{"formula": "Na2NiPbO4", "sg": "P2/m", "xc": "PBEsol", "energy of formation [eV per atom]": -1.16}
{"formula": "Cs2LiScCl6", "sg": "Fm-3m", "xc": "WC", "remark": "doubtful", "hole mass (harmonic mean over directions) [m_e]": 1.482}
{"formula": "TaPdNi₂", "sg": "P4/mmm", "case": "with the lattice vectors of TaFeNi₂", "xc": "LDA", "density of states within about 0.2 eV of the Fermi level [states/eV per atom]": 1.522, "mean Fermi velocity [10⁵ m/s]": 1.988, "largest spin moment on one atom [μB]": 0.000}
{"formula": "MgCdZn2Te4", "sg": "P3m1", "xc": "r2SCAN", "energy of formation [eV per atom]": -0.66}
{"formula": "Ti2Pt2In", "sg": "P4/mbm", "xc": "r2SCAN", "remark": "doubtful", "refractive index at 589 nm": 3.479}
{"formula": "RuAlO₄", "sg": "P2₁/c", "xc": "r2SCAN", "volume [Å³ per atom]": 9.9}
{"formula": "PbTiGeO₅", "sg": "C2/c", "case": "pressure: 4 GPa", "xc": "PBEsol", "onset of strong absorption (10 per μm) [eV]": 2.737, "reflectance at 589 nm [%]": 22.47, "refractive index at 589 nm": 2.802, "extinction coefficient at 589 nm": 0.019, "refractive index at 193 nm": 2.207, "extinction coefficient at 193 nm": 1.246}
{"formula": "AlSeCl", "sg": "Pmmn", "case": "pressure: 0.5 GPa", "xc": "DD-r²SCANH", "calculated band gap [eV]": 2.72}
{"formula": "InGaAl₃Sb₅", "sg": "R3m", "case": "R3m ordered phase, 7% dissimilar pairs", "xc": "HSE06", "calculated band gap [eV]": 0.72}
{"formula": "Ba₂Ni₃PtP₈", "sg": "P-4m2", "xc": "PBEsol", "density of states within about 0.4 eV of the Fermi level [states/eV per atom]": 0.360}
{"formula": "H₂FeO₂", "sg": "C2/m", "xc": "rev-vdW-DF2", "remark": "not the ground state", "calculated band gap [eV]": 0.17}
{"formula": "LiAuBr2", "sg": "R-3m", "xc": "HSE06", "density [g/cm³]": 5.492, "mean distance to the nearest neighbour [Å]": 2.492, "lattice constant a [Å]": 4.083, "lattice constant c [Å]": 22.85, "mean distance from the Br site to its first shell of neighbours [Å]": 2.410}
{"formula": "Fe₅Al₃", "sg": "Cmmm", "case": "uniaxial strain ∥ [001]: +0.75%", "xc": "PET-OMat-S (machine-learned potential)", "volume [Å³ per atom]": 11.7}
{"formula": "Cr₂CoGe", "sg": "P4/mmm", "xc": "PBEsol", "volume [Å³ per atom]": 11.4}
{"formula": "Ba2Ag4Sn2SeS5Te2", "sg": "P1", "xc": "r2SCAN", "remark": "doubtful: it includes the strain energy of another functional's geometry", "energy of formation [eV per atom]": -0.83}
{"formula": "Zr₆CAs", "sg": "R-3", "xc": "SevenNet-0 (machine-learned potential)", "elastic constant C11 [GPa]": 92.71, "elastic constant C12 [GPa]": 85.45, "elastic constant C13 [GPa]": 64.56, "elastic constant C33 [GPa]": 103.7, "elastic constant C44 [GPa]": -5.88}
{"formula": "ZnNiO2", "sg": "R3m", "case": "spins up-up-down-down", "xc": "HSE06", "net moment [μB per atom]": 0.00}
{"formula": "BiGaCl₆", "sg": "R-3", "case": "with the lattice vectors of BiAlCl₆", "xc": "PBEsol", "bulk modulus [GPa]": 32}
{"formula": "CdZnSe₂", "sg": "Pna2₁", "xc": "PBE0", "calculated smallest direct gap [eV]": 2.541, "observed": "CdZnSe2 (alloy, F-43m): band gap = 2.1 eV (experimental value quoted from Adachi's 2009 compilation)"}
{"formula": "Mn₂FeCo₄Ni₅", "sg": "Pmm2", "case": "under biaxial strain of +3% in the (001) plane", "xc": "PBEsol", "longest distance from Ni to its first shell of neighbours [Å]": 2.549, "strain normal to the (001) plane [%]": -3.441}
{"formula": "Pb4Sn3S7", "sg": "Imm2", "xc": "PET-OMat-S (machine-learned potential)", "energy of formation [eV per atom]": -0.49}
{"formula": "HfZr₄Zn₅", "sg": "P4/mmm", "case": "uniaxial strain ∥ [100]: +0.8%", "xc": "PET-OMat-S (machine-learned potential)", "energy relative to the unstrained cell [meV/atom]": 0.172, "uniaxial stress, positive in tension [GPa]": 0.370}
{"formula": "Ta6HfRu", "sg": "Fmmm", "xc": "r2SCAN", "volume [Å³ per atom]": 17.7}
{"formula": "MgCoIrSn", "sg": "F-43m", "xc": "r2SCAN", "net moment [μB per atom]": 0.28}
{"formula": "V (vanadium)", "sg": "Im-3m", "case": "uniaxial strain ∥ [111]: +1.5%", "xc": "rSCAN", "density of states within about 0.2 eV of the Fermi level [states/eV per atom]": 1.666, "mean Fermi velocity [10⁵ m/s]": 4.117}
{"formula": "Ca2Pt2Al", "sg": "Immm", "xc": "BLYP", "energy of formation [eV per atom]": -1.23}
{"formula": "Y₄Ta₂O₁₁", "sg": "P-1", "xc": "HSE06", "calculated smallest direct gap [eV]": 5.490}
{"formula": "LuSiO", "sg": "R-3m", "case": "+3.38% shear strain between [11-20] and [1-100]", "xc": "B3LYP", "calculated band gap [eV]": 1.73}
{"formula": "TaCo", "sg": "P4/nmm", "xc": "r²SCAN+SOC", "density of states within about 0.2 eV of the Fermi level [states/eV per atom]": 0.763, "largest spin moment on one atom [μB]": 1.525, "largest orbital moment on one atom, in size [μB]": 0.072}
{"formula": "Nb₂Ti₂BiSb", "sg": "I4mm", "xc": "PBEsol", "lowest optical phonon at the zone centre (negative if imaginary) [cm⁻¹]": 80.17}
{"formula": "VFe₂Pd₆", "sg": "Fmmm", "case": "uniaxial strain ∥ [001]: -3%", "xc": "BEEF-vdW", "remark": "doubtful", "net moment [μB per atom]": 0.57}
{"formula": "C₇H₅Br₂NO₂", "sg": "P-1", "xc": "HSE06+D3(BJ)", "energy of formation [eV per atom]": -0.17}